{"formula": "YPS4", "sg": "#82", "case": "cell parameters taken from InPS4", "xc": "DFT (PBEsol)", "lowest ω_opt(Γ) (< 0 if imaginary) [cm-1]": 36.88}
{"formula": "rocksalt SnTe", "sg": "#225", "xc": "PET-OMAD-S (machine-learned potential)", "V/N [Å3/atom]": 31.0, "experimental value": "volume 31.11 Å³/atom (diffraction)"}
{"formula": "wurtzite BN", "case": "pressurized to 16 GPa", "xc": "PBE+D3(BJ)", "V/N [Å3/atom]": 5.7, "experimental value": "BN (F-43m) at ambient pressure: volume 5.91 Å³/atom (diffraction)"}
{"formula": "TiFe", "sg": "Pm-3m", "case": "on the lattice of TiRe", "xc": "DFT (PBEsol)", "stiffness matrix element C44 [GPa]": 44.15, "maximum atom-resolved spin moment [μB]": 0.000, "Poisson's ratio (Voigt–Reuss–Hill average)": 0.228, "longitudinal wave velocity of the polycrystalline aggregate [km/s]": 5.537, "transverse sound velocity v_t of the polycrystalline aggregate [km/s]": 3.287, "Debye temperature Θ_D from the average sound velocity [K]": 443.0, "experimental value": "unstrained TiFe (B2 (CsCl type), Pm-3m): C44 74.9 GPa (ultrasonic resonance and velocity); unstrained TiFe (CsCl type, Pm-3m): Debye temperature 529 K (Mossbauer lattice temperature from 78-295 K slope, bare Fe atom mass assumed, 57Fe Mossbauer recoil-free fraction)"}